Computed values

Formula & Symmetry & Case & Functional & Remark & Result & measured \\
\hline
K2LiAg3V2O8 & #81 & +2% equibiaxial strain in (001), other strain components zero & PET-OMat-S+D3(BJ) (machine-learned potential) & - & elastic strain energy 5.347 meV per atom; mean in-plane stress σ_∥ (positive = tensile) 2.752 GPa & - \\
Co3Cu & #187 & (0001) in-plane biaxial strain of -0.8% & GGA-PBEsol & - & mean atomic volume 10.5 Å3/atom & - \\
V4TiC5 & R-3m & at 1.5 GPa & r2SCAN meta-GGA & - & mean atomic volume 9.1 Å3/atom & - \\
ScAg2O4 & I41/a & - & SevenNet-l3i5 (machine-learned potential) & - & c44 17.43 GPa; VRH Poisson's ratio 0.398; longitudinal wave velocity of the polycrystalline aggregate 5.230 km/s; isotropic aggregate V_S 2.152 km/s; elastic-constant Debye temperature T_D 316.1 K & - \\
Fr2KAlCl6 & #225 & - & r2SCAN meta-GGA & - & average electron effective mass 0.41 m_0 & - \\
Pb4GeSi7 & #156 & pressurized to 2 GPa & DFT-LDA & doubtful: the cell's symmetry or starting geometry may have kept it from a lower structure & electronic density of states near the Fermi level (within about 0.4 eV) 0.429 states/eV per atom & - \\
Fr2NiF6 & #225 & - & PET-MAD-S 1.6 (machine-learned potential) & - & longitudinal wave velocity of the polycrystalline aggregate 2.745 km/s; isotropic aggregate V_S 1.327 km/s; elastic-constant Debye temperature T_D 163.6 K & - \\
CO2 & Cc & - & HSE06 hybrid DFT & - & calculated bandgap energy 9.39 eV & - \\
ErP & #225 & (110) in-plane biaxial strain of +1.2% & GGA-PBEsol & not the ground state & mean atomic volume 21.7 Å3/atom & - \\
Ba2Hf13O22 & #64 & - & GGA-PBEsol & - & electronic density of states near the Fermi level (within about 0.4 eV) 0.284 states/eV per atom & - \\
HfZr3Mo2Si4 & #8 & - & PET-OMat-S (machine-learned potential) & - & isotropic aggregate V_S 3.834 km/s; elastic-constant Debye temperature T_D 490.6 K & - \\
L12 TiPt3 & - & uniaxial strain ∥ [001]: -1% & TPSS & - & mean atomic volume 15.1 Å3/atom & unstrained TiPt3 (Pm-3m): volume = 14.80 Å³/atom (diffraction) \\
CoRu2PdGe4 & #6 & - & PET-OMat-S (machine-learned potential) & without LO-TO splitting & top zone-centre optical mode 277 cm⁻¹ & - \\
HfZrN2 & #187 & - & GW (G0W0 from PBE) & - & calculated bandgap energy 0.00 eV & - \\
zavaritskite (BiOF) & P4/nmm & - & r2SCAN meta-GGA & - & calculated bandgap energy 3.07 eV & band gap = 3.64 eV (optical gap) \\
Rb2MgMnF6 & #225 & antiferromagnetic order between adjacent (001) planes & r2SCAN meta-GGA & - & mean atomic volume 14.2 Å3/atom & - \\